Simulation summary

Compound	Space group	Case	lab value	Method	Remark	Result
Ba2Pd2TeSeO12	C2, No. 5	-	-	r2SCAN	-	heat of formation -1.40 eV/atom
SrCaBi4O8	Cm	-	-	r²SCAN+D3(BJ)	-	optical transition energy (median) 6.613 eV
Al5PSb4	R3m	+0.5% biaxial strain in the (0001) plane	-	r²SCAN+rVV10	-	harmonic average of the effective mass of holes over crystal directions 0.227 m0
Pt3Cu4 intermetallic	R3m, No. 160	under an applied pressure of 6 GPa	-	TPSS	-	calculated energy band gap 0.00 eV
yttrium scandium copper oxide YScCu2O4	P-3m1, No. 164	-3.6% (0001) biaxial strain, out-of-plane dimension fixed	-	B3PW91	-	calculated smallest valence-to-conduction band gap at the same k-point 4.190 eV
Ga5PAs4	Imm2, No. 44	-	-	r2SCAN	-	volume 22.2 A^3/atom
Hf4MgN2O	P-6m2, No. 187	-	-	SevenNet-0 (machine-learned potential)	-	lowest zone-centre optic mode frequency (negative when imaginary) -191.2 cm^-1
Pb4HgS3Se2	I4/mmm, No. 139	-	-	HSE06	-	calculated energy band gap 0.30 eV
C6H4BrNO	P2_1/c, No. 14	under an applied pressure of 2 GPa	C6H4BrNO (P21/c) at ambient pressure: volume = 12.52 Å³/atom (290 K, diffraction)	rVV10	-	volume 10.5 A^3/atom
hafnium oxide Hf2O3	C2/m, No. 12	-	-	r²SCAN+D3(BJ)	-	heat of formation -3.06 eV/atom
B20 PtAl	P213	+1% uniaxial strain along [110]	-	r2SCAN	-	D(E) averaged from about 0.2 eV below to about 0.2 eV above E_F 0.193 states/eV per atom; elastic strain energy 0.986 meV atom⁻¹; tension-positive uniaxial stress 2.130 GPa
GaAlSe3	Cmc21	+1% uniaxial strain along [001]	-	LDA	-	calculated energy band gap 0.76 eV
potassium platinum copper oxide K5PtCuO2	P4/mmm, No. 123	-	-	r2SCAN	-	density ρ 3.124 g/cm3; mean NN distance 2.563 Å; a 5.307 Å; lattice constant c 9.173 Å; Cu-site bond length averaged over the 12 nearest neighbours 3.765 Å
Ga2NSb	P3m1, No. 156	-	-	r2SCAN	-	volume 19.0 A^3/atom
Co3Pt2PdNi2	Pmmm	-	-	r2SCAN	-	net magnetization 1.10 μB per atom
InNbO4	P2/c	-	-	HSE06	-	calculated smallest valence-to-conduction band gap at the same k-point 4.941 eV; optical transition energy (median) 8.857 eV
WTi2IrO8	Cmm2	-	-	PBEsol	-	volume 10.7 A^3/atom
ErZrCo2 intermetallic	Fm-3m, No. 225	-	-	PBEsol+U	doubtful: the run may have ended in a false, metastable or unconverged electronic or spin state	D(E) averaged from about 0.2 eV below to about 0.2 eV above E_F 3.005 states/eV per atom; ⟨v_F⟩ 1.012 10⁵ m/s; spin polarisation near the Fermi level -75.74 %; highest spin magnetic moment among all atomic sites 2.815 Bohr magnetons
Cd2Pb2SeTe3	Fmm2, No. 42	-	-	PET-OMAD-S (machine-learned potential)	without LO-TO splitting	maximum zone-center phonon frequency (no LO-TO splitting) 168 cm^-1
IrRu4Ag3	P3m1	-	-	PET-OMat-S (machine-learned potential)	-	B_0 178 GPa
Cu2CrGeSe4	I-42m	on the lattice of Cu2CrSiSe4	-	r2SCAN	-	D(E) averaged from about 0.2 eV below to about 0.2 eV above E_F 0.233 states/eV per atom; spin polarisation near the Fermi level 100 %; highest spin magnetic moment among all atomic sites 3.784 Bohr magnetons
silver iridium sulfide AgIrS2	P-3m1, No. 164	lattice parameters set to NaIrS2 values	-	HISS	-	calculated energy band gap 1.95 eV
Fe5RuPd4 intermetallic	Cmmm, No. 65	biaxial ε_∥ = -2%, (100) plane	-	r2SCAN	-	calculated energy band gap 0.00 eV
C7H8S	P2_1, No. 4	-	-	r²SCAN+rVV10	-	volume 10.2 A^3/atom